Computed values

When wurtzite GaN [P6_3mc, No. 186] (+1% uniaxial strain along [1-100]) is calculated with Stillinger-Weber (force field), the energy relative to the unstrained cell is 1.005 meV/atom and the uniaxial stress, positive in tension is 2.825 GPa. When triclinic TiSi2GeO8 [P-1, No. 2] (on the lattice of SnSi2GeO8) is calculated with DFT (PBEsol), the hole mass (harmonic mean over directions) is 1.499 m_e. We ran r2SCAN meta-GGA on monoclinic Au9InSn2 [P2, No. 3] (+1.2% biaxial strain in the (001) plane) and found that its lattice constant a is 5.789 Å, its lattice constant b is 5.250 Å, its lattice constant c is 7.530 Å, its density is 15.48 g/cm³, its mean distance to the nearest neighbour is 2.882 Å and its shortest distance from In to its first shell of neighbours is 2.898 Å. When hexagonal ZrVN2 [P-6m2, No. 187] is calculated with MACE-MPA-0 (machine-learned potential), the shear modulus (Hill average) is 116.5 GPa, the Young's modulus (Hill average) is 296.0 GPa, the elastic constant C11 is 376.2 GPa, the elastic constant C12 is 118.1 GPa, the elastic constant C13 is 126.3 GPa and the elastic constant C33 is 447.5 GPa. When trigonal Te [P3_121, No. 152] (+1.5% biaxial strain in the (0001) plane) is calculated with PBE+D3(BJ), the lowest optical phonon at the zone centre (negative if imaginary) is 79.73 cm⁻¹. When orthorhombic CoPdSbAs [Pmm2, No. 25] (-2.4% biaxial strain in the (001) plane) is calculated with DFT (PBEsol), the volume is 16 Å³ per atom. We ran DFT (PBE) on cubic Li6MnCl8 [Fm-3m, No. 225] and found that its net moment is 0.3 μB per atom. When unstrained NaNO3 (R-3c) is measured, the volume is 12.28 Å³/atom (diffraction). When soda niter (NaNO3) (+0.5% uniaxial strain along [11-20]) is calculated with DFT (PBEsol), the volume is 12 Å³ per atom. When trigonal Sc2InGaO6 [P-3m1, No. 164] is calculated with WC (remark: doubtful: it includes the strain energy of another functional's geometry), the energy of formation is -2.5 eV per atom. When monoclinic In2GaAl2Sb5 [Cm, No. 8] is calculated with PET-OMAD-S (machine-learned potential), the lowest optical phonon at the zone centre (negative if imaginary) is 39.20 cm⁻¹. We ran WC on tetragonal La2AuCoSb4 [P-4m2, No. 115] and found that its net moment is 0.2 μB per atom. We ran PBE0 on 2H delafossite CuAlO2 (-1.2% biaxial strain in the (0001) plane) and found that its computed smallest direct gap is 4.727 eV. We ran PW91 on a two-dimensional structure of GeTe and found that its lowest optical phonon at the zone centre (negative if imaginary) is 66.56 cm⁻¹. When trigonal Cr2Si [P-3m1, No. 164] is calculated with PET-OMat-S (machine-learned potential), the lowest optical phonon at the zone centre (negative if imaginary) is 152.4 cm⁻¹. We ran revPBE on rorisite (CaFCl) [P4/nmm] (+2.4% biaxial strain in the (100) plane) and found that its mean electron mass is 0.77 electron masses. When Pb2ZrSnO6 [P4mm] is calculated with r2SCAN meta-GGA, the lattice constant a is 5.816 Å, the lattice constant c is 4.194 Å, the density is 8.431 g/cm³, the mean distance to the nearest neighbour is 2.141 Å and the shortest distance from Pb to another atom is 2.590 Å. We ran DFT (PBE) on fluorite-type NiSi2 (+1.5% shear strain between [001] and [110]) and found that its mean distance to the nearest neighbour is 2.348 Å, its shortest distance from Si to its first shell of neighbours is 2.348 Å and its longest distance from Si to its first shell of neighbours is 2.366 Å. When cubic CaPbCrNbO6 [F-43m, No. 216] (on the lattice of SrPbCrNbO6) is calculated with r2SCAN meta-GGA, the net moment is 0.3 μB per atom. We ran GW (G₀W₀@PBEsol) on trigonal PbSiC2 [P3m1, No. 156] (-2% biaxial strain in the (0001) plane) and found that its computed smallest direct gap is 1.002 eV. When AgSe [C2/c] is calculated with PW91 (remark: doubtful: it relaxed to a cell whose proportions differ from the given one's by over 8%), the volume is 24 Å³ per atom. When ZrNb2N3 [P-3m1] is calculated with DFT (PBEsol), the lattice constant a is 3.140 Å, the lattice constant c is 7.656 Å, the density is 8.107 g/cm³ and the mean distance to the nearest neighbour is 2.208 Å. We ran DFT (PBE) on trigonal MgZnSe2 [P3m1, No. 156] and found that its mean electron mass is 0.13 electron masses. We ran PET-MAD-S 1.6 (machine-learned potential) on hexagonal NaSnN [P6_3mc, No. 186] and found that its elastic constant C44 is 44.15 GPa, its Poisson's ratio (Hill average) is 0.160, its longitudinal speed of sound in a polycrystal is 4.844 km/s, its transverse speed of sound in a polycrystal is 3.082 km/s and its elastic Debye temperature is 387.9 K. We ran SevenNet-l3i5+D3(BJ) (machine-learned potential) on ZrSiC2 [P63mc] (remark: without LO-TO splitting) and found that its top optical phonon is 742 cm⁻¹.